Simulation summary

Task: estimate the MS1 result for Al6NP4As in P3m1, No. 156 (at a pressure of 6 GPa).
Answer: volume 18.2 Å³/atom

Q: What does rev-vdW-DF2 give for WTiS2Se2 in P-6m2, No. 187?
A: The volume is 19.7 Å³/atom.

Task: estimate the r²SCAN result for K4WO5 in I4, No. 79 (biaxially strained by +2% in the (110) plane).
Answer: volume 18.0 Å³/atom

Q: What does HSE give for UIr2Ge2 in I4/mmm, No. 139 (biaxially strained by +1% in the (001) plane) (remark: not the ground state; doubtful)?
A: The volume is 18.2 Å³/atom.

Task: estimate the PET-MAD-S 1.6 (machine-learned potential) result for RhSn2 in Cmce, No. 64 (ε_[100] = +2%, uniaxial).
Answer: volume 20.6 Å³/atom
When unstrained RhSn2 (I4/mcm) is measured, the volume is 19.25 Å³/atom (diffraction).

Task: estimate the rVV10 result for Cd3LaZr2 in P4/mmm, No. 123.
Answer: volume 24.2 Å³/atom

Q: What does GGA-PBEsol give for Ca2Ir4ZnGe3 in P-4m2?
A: The volume is 17.6 Å³/atom.

Q: What does MACE-MPA-0 (machine-learned potential) give for HfTa2VO8 in C222?
A: The volume is 13.5 Å³/atom.